Computed values

Crystal; Space group; Case; Method; Remark; Theoretical Eg [eV]; experiment
BaCaRh4In2; P2/m; +3.6% biaxial strain in the (001) plane; PBEsol; -; 0.00; -
RbNa2TcO4; I-4; -; rMS-RPBEl; -; 1.00; -
CClN; Pmmn; -; HSE06+D3; -; 7.44; -
NdCu2BiO2Se2; P4mm; -; HSE06; doubtful; 1.35; -
Li2Bi2ZrO4Se2; I4/mmm; -; r2SCAN+rVV10; -; 1.97; -
CaLaAuCd; F-43m; on the lattice of CaLaAuZn; r²SCAN; -; 0.00; -
PbO2; I41/amd; +3% biaxial strain in the (100) plane; HSEsol; doubtful; 0.52; unstrained PbO2 (β, P42/mnm): optical gap = 1.7 eV
SiO2; P6322; -2% uniaxial strain along [1-100]; HSE06; -; 7.36; unstrained SiO2 (phase not stated): band gap = 9.0 eV (indirect)
hcp Ni; -; +1.5% shear strain between [0001] and [1-100]; rMS-RPBEl; -; 0.00; unstrained Ni (Fm-3m): band gap = 0 eV (a metal, no gap)
Sc3InAl2N6; Amm2; +1.2% uniaxial strain along [010]; SOGGA; -; 0.64; -
Nb2Se3; P21/m; +3.6% biaxial strain in the (100) plane; PBEsol; -; 0.00; unstrained Nb2Se3 (P21/m): band gap = 0 eV (a metal, no gap)
Ti3VTe6; R-3; -; vdW-DF-cx; -; 0.00; -
Nd2MnIr4As3; P-4m2; -; MGGAC; -; 0.00; -
Ta2Co2AlBi; I-42d; -; LDA; -; 0.90; -
NaYO2; I41/amd; -; QSGW; -; 7.74; -
ScCuAl4Ge2; R-3m; -; HSE06; -; 0.00; -
HfRu3N4; C2/m; -; MS2; -; 0.00; -
CaMgMo2N6; P1; -1% biaxial strain in the (010) plane; vdW-DF; -; 0.28; -
La2RhPdB2N2; P-4m2; -; BEEF-vdW; -; 0.00; -
Na3NbSe2Te2; Fmm2; -; PBEsol+DMFT; -; 0.92; -
Mn2S3; R-3c; -1.5% biaxial strain in the (0001) plane; HSE06; -; 0.00; -
Pd3Cu7; C2/m; -; PBEsol; -; 0.00; -
312 MAX phase Hf3SnC2; -; -; r²SCAN; -; 0.00; -
B2Al3AsSb4; Cm; -; PBEsol+D3(BJ); -; 0.00; -
Cd2SnSe3S; Cm; +3.6% uniaxial strain along [001]; MN15-L; -; 1.78; -
Ti5TaSb2; P-4m2; -; LDA; -; 0.00; -
MnFe2Pt2Ni5; P4mm; -; revTPSS; -; 0.00; -
Sn5Si3; P-4m2; +1.12% shear strain between [110] and [001]; r²SCAN; -; 0.00; -
PtPd2Tl; P4/mmm; +1.6% biaxial strain in the (001) plane; HSE06; -; 0.00; -
La4SnAsTe2; P2/m; -; r2SCAN+rVV10; -; 0.00; -
WCl6; R-3; -; N12-SX; -; 2.89; -
Bi2Se3; R-3m; at 2 GPa; PBEsol; -; 0.00; Bi2Se3 (quintuple-layer structure, R-3m) at ambient pressure: band gap = 0.3 eV (ARPES)